Simulation summary

crystal  space group  system  expt.  functional  remark  result
RuPb₂  P4/mmm  -  -  MACE-MPA-0 (machine-learned potential)  -  lowest optical phonon at the zone centre (negative if imaginary) 55.96 cm⁻¹
CaLaAuCd  F-43m  on the lattice of CaLaAuZn  -  PBEsol  -  mean distance to the nearest neighbour 3.164 Å; mean distance from the Cd site to its 8 nearest neighbours 3.164 Å
Ge2Si9C5  R3m  -  -  r2SCAN  -  lattice constant a 3.435 Å; lattice constant c 68.58 Å; density 3.257 g/cm³; mean distance to the nearest neighbour 1.992 Å
U2CoS5  C2/c  +3% biaxial strain in the (001) plane  -  PBEsol  -  volume 18.1 Å³ per atom
BiSc₃O₆  R3̄  -  -  TASK  -  mean electron effective mass 1.58 electron masses
gold(III) chloride  P2₁/c  biaxial ε_∥ = +0.75%, (001) plane  unstrained AuCl3 (P21/c): volume = 26.81 Å³/atom (diffraction)  r2SCAN+D3(BJ)  -  volume 26.1 Å³ per atom
Ca3WO6  Fm-3m  at 3 GPa  -  mBJ  doubtful  hole mass (harmonic mean over directions) 1.820 m_e
Ta₂TiSiC₄  P3m1  -  -  r2SCAN  -  formation energy -0.18 eV per atom